DFT results

[hybrid DFT (HSE06)] C2MoV (P-3m1, No. 164) (remark: doubtful: it includes the strain energy of another functional's geometry): ΔEf = -0.09 eV per atom
[DFT (r2SCAN)] AgAlO2 (P63/mmc), Se substituting for O, 1 in 16 (remark: doubtful): substitutional energy = 5.46 eV
[DFT-PBEsol] HfTi4C2N3 (I4mm), Zr substituting for Hf, 1 in 5: mean density of states in a window of roughly ±0.4 eV centred on EF = 0.315 states/eV per atom
[DFT-PBEsol] (11-20) La2PTe surface (R3m, No. 160), thickness t = 8.5 Å: mean density of states in a window of roughly ±0.2 eV centred on EF = 0.640 states/eV per atom
[DFT-PBEsol] Pt5Zn4Zr (P4/mmm, No. 123): theoretical band gap = 0.00 eV
[HSE06@PBE] (1 1 0) Li2O3Si surface (Cmc2_1, No. 36), thickness t = 14.0 Å: theoretical band gap = 5.86 eV
[DFT (LDA)] (1 0 0) CuGe2IrLa surface (I-4m2, No. 119), thickness t = 4.2 Å: mean density of states in a window of roughly ±0.2 eV centred on EF = 0.684 states/eV per atom
[hybrid DFT (HSE06)] (1 0 0) AsCo2LaN surface (Cmcm, No. 63), thickness t = 7.5 Å: mean density of states in a window of roughly ±0.2 eV centred on EF = 0.205 states/eV per atom, spin polarisation in the vicinity of the Fermi level = 62.66 %, largest local spin magnetic moment μ_spin = 1.910 Bohr magnetons
[HISS] (0 1 0) GePtYb surface (Pnma, No. 62), thickness t = 6.5 Å: theoretical band gap = 0.00 eV; vs expt.: bulk GePtYb (Pnma): band gap 0 eV (a metal, no gap)
[HSE03] CoPdNi4B2 (Pm): mean density of states in a window of roughly ±0.4 eV centred on EF = 0.427 states/eV per atom, spin polarisation in the vicinity of the Fermi level = -23.32 %, largest local spin magnetic moment μ_spin = 2.212 Bohr magnetons
[PET-OMat-S (machine-learned potential)] Cd2Pb2Se5Sn (C2/m, No. 12), H_i^× defect, 30-site supercell, all Δμ = 0 relative to the elemental phases: defect formation energy = 0.88 eV
[DFT-PBEsol] AgEuP (P6_3/mmc, No. 194), Sb_P defect, 1/8 substitution: mean density of states in a window of roughly ±0.4 eV centred on EF = 2.275 states/eV per atom, spin polarisation in the vicinity of the Fermi level = 97.20 %, net μ_spin per cell = 56 Bohr magnetons, largest local spin magnetic moment μ_spin = 6.822 Bohr magnetons
[DFT-PBEsol] SZr, (100)-oriented slab, thickness ≈ 9 Å, O substituted for the outermost S: mean nearest-neighbour (NN) spacing = 2.265 angstrom, thickness t measured between outermost atomic centres = 6.637 angstrom, distance from a substituted site to the nearest host atom in the film = 2.010 angstrom
[DFT-PBEsol] Na3SeH (Pm-3m): polycrystalline longitudinal elastic wave velocity vl = 4.579 km/s, shear sound speed (polycrystalline) = 2.821 km/s, Debye temperature derived from elastic moduli = 352.2 K
[optPBE-vdW] Co2PtRh (P4/mmm, No. 123), H_i^× defect, 32-site supercell, all Δμ = 0 relative to the elemental phases (remark: doubtful: it includes the strain energy of another functional's geometry): defect formation energy = 0.52 eV
[DFT-PBEsol] AlMg2NaSSe3 (Cm, No. 8): ρ_calc = 3.038 g/cc, mean nearest-neighbour (NN) spacing = 2.416 angstrom, unit-cell parameter a = 8.854 angstrom, b = 8.769 angstrom, c lattice constant = 6.746 angstrom, β angle of the conventional unit cell = 129.9 deg
[DFT (r2SCAN)] Sc4PtNi2Au (R-3m), (11-20) surface, 9.1 Å film: mean nearest-neighbour (NN) spacing = 2.644 angstrom, distance between the top and bottom atomic planes of the slab = 7.008 angstrom, shortest interatomic distance d_min = 2.523 angstrom
[MS-PBEl] (11-20) AgBaZn2 surface (R-3m, No. 166), thickness t = 9.0 Å: theoretical band gap = 0.00 eV
[DFT-PBEsol] Al3B2InP6 (P1, No. 1), B_P^× defect (site 6 of 6), 24-site supercell, all Δμ = 0 relative to the elemental phases: defect formation energy = 1.97 eV
[rVV10] Cr2O11Ta2 (R-3m, No. 166) (remark: without LO-TO splitting): highest phonon wavenumber at q = 0 (without LO–TO splitting) = 1034 cm-1
[hybrid DFT (HSE06)] (0 1 0) Cu2SSe3SiZn surface (Cm, No. 8), thickness t = 3.8 Å: electron affinity = 3.16 eV
[DFT (r2SCAN)] CrPtNi3 (C2/m): mean density of states in a window of roughly ±0.2 eV centred on EF = 1.445 states/eV per atom
[LDA+U] Br4CsF2RbV (I-4m2, No. 119) (remark: doubtful: it includes the strain energy of another functional's geometry): excess enthalpy over a mechanical mixture of I4/mmm Rb2VF2Br4 and I4/mmm Cs2VF2Br4 = 4.231 meV atom⁻¹
[DFT-PBEsol] Sc5GeTe5 (C2/m), (100) surface, 18.1 Å film: surface energy per unit area = 1.02 J m-2